DFT results

epsilon-Cu3Sn (Pmmn) was studied in BEEF-vdW, where its calculated band gap equals 0.00 eV. When Cu3Sn (phase not stated) is measured, the band gap is 0 eV (a metal, no gap).
Within optB88-vdW, the Ta-Mo-Pt-Co compound TaMo3Pt2Co2 (Fmm2, orthorhombic) is found to have a calculated band gap of 0.00 eV.
the Sc-Ir-Ga compound Sc5IrGa2 (I4/mmm, tetragonal) was studied in r2SCAN+SOC, where its volume equals 19.1 Å³/atom.
Within SevenNet-l3i5 (machine-learned potential), the Ti-Ru-Ni-Al compound TiRu4NiAl2 (R-3m, rhombohedral) is found to have a lowest optical phonon at the zone centre (negative if imaginary) of 107.3 cm⁻¹.
Within PET-OMat-S (machine-learned potential), Li2CdSTe (P3m1) (+4.5% biaxial strain in the (0001) plane, other dimensions held) is found to have an energy relative to the unstrained cell of 20.14 meV/atom and a mean in-plane stress, positive in tension of 2.859 GPa.
barium selenide (Ba4Se3) (R-3m, rhombohedral) was studied in GGA-PBEsol, where its density of states within about 0.2 eV of the Fermi level equals 0.524 states/eV per atom, its shear modulus (Hill average) equals 10.50 GPa, its Young's modulus (Hill average) equals 27.84 GPa, its elastic constant C11 equals 44.90 GPa, its elastic constant C12 equals 18.02 GPa and its elastic constant C13 equals 17.55 GPa.
Within AM05, palladium boride (Pd2B) (Pnnm, orthorhombic) is found to have a density of states within about 0.2 eV of the Fermi level of 0.279 states/eV per atom.
Within r2SCAN+D4, C6H10N2O4 (Ibam, orthorhombic) (external pressure of 1.5 GPa) is found to have a volume of 7.4 Å³/atom. As measured, C6H10N2O4 (Ibam) at ambient pressure has a volume of 8.17 Å³/atom (293 K, diffraction).
Sc2Se3 (scandium sesquiselenide) (Fddd, orthorhombic) (-1.5% [001] uniaxial strain) was studied in GGA-PBEsol (remark: doubtful: the gap is so narrow that the bands may be inverted), where its hole mass (harmonic mean over directions) equals 0.271 m_e.
Within r2SCAN meta-GGA, Co2PtAl4 (Imm2) is found to have a formation energy of -0.36 eV/atom.
Within CHGNet 0.3.0 (machine-learned potential), ZrGe (zirconium monogermanide) (Pnma, orthorhombic) (under biaxial strain of -2.25% in the (001) plane) is found to have a volume of 18.7 Å³/atom.
Within GGA-PBEsol, WPd4Ag (Pmmm) (remark: doubtful: the cell isn't fully relaxed) is found to have a volume of 14.9 Å³/atom.